| Formula | Symmetry | System | Functional | Remark | Calculated band-gap energy [eV] | experimental value |
|---|---|---|---|---|---|---|
| Al4SbPAs2 | Pm, monoclinic | - | HSE06@PBE | - | 1.4 | - |
| LiInO2 | I41/amd | - | HSE06@PBE | - | 3.3 | optical gap = 4.0 eV (from a Tauc plot, at an unstated temperature, by diffuse reflectance, on a powder) |
| C7Si | P3m1, trigonal | (11-20) slab, 4.0 Å film | GGA-PBE | - | 0.0 | - |
| 4H-niobium diselenide | - | nanosheet, 4 layers | r2SCAN meta-GGA | - | 0.0 | bulk NbSe2 (P-6m2): band gap = 0 eV (a metal, no gap) |
| RbInS2 | I-42d, tetragonal | (110) slab, 7.8 Å film | HSE06@PBE | - | 3.1 | - |
| SnGe2SeTe2 | P3m1, trigonal | (11-20) slab, 6.4 Å film | rSCAN | doubtful: the cell's symmetry or starting geometry may have kept it from a lower structure | 0.7 | - |
| MgCdS2O8 | Amm2, orthorhombic | - | r2SCAN+D4 | - | 4.6 | - |
| MgZnSe2 | - | slab model of the (11-20) surface, about 8 Å thick | HSE06@PBE | - | 3.4 | - |
| Rh2O3 | R-3c | (0001) surface, 9.2 Å film | optB88-vdW | - | 0.4 | bulk Rh2O3 (I, R-3c): band gap = 1.4 eV |
| V4Co2Ni2SiGe3 | Fmm2, orthorhombic | - | BLYP | - | 0.0 | - |
| AlBAs2 | - | slab model of the (11-20) surface, about 9 Å thick ({110} on the underlying cubic axes), with P for the outermost As | HSE06 hybrid DFT | - | 1.0 | - |
| silver tantalate | R-3c, rhombohedral | - | r2SCAN meta-GGA | - | 2.3 | - |
| YIn2AlN4 | Pmm2, orthorhombic | - | HSE06 hybrid DFT | - | 1.1 | - |
| InGa2PAs2 | Cm, monoclinic | - | HSE06@PBE | - | 1.2 | - |
| sinoite (disilicon dinitride oxide) | - | (010) slab, 5.5 Å film | PBEsol+D3(BJ) | - | 2.7 | - |
| PtAl | - | (001) film, about 10 Å thick | r2SCAN meta-GGA | - | 0.0 | - |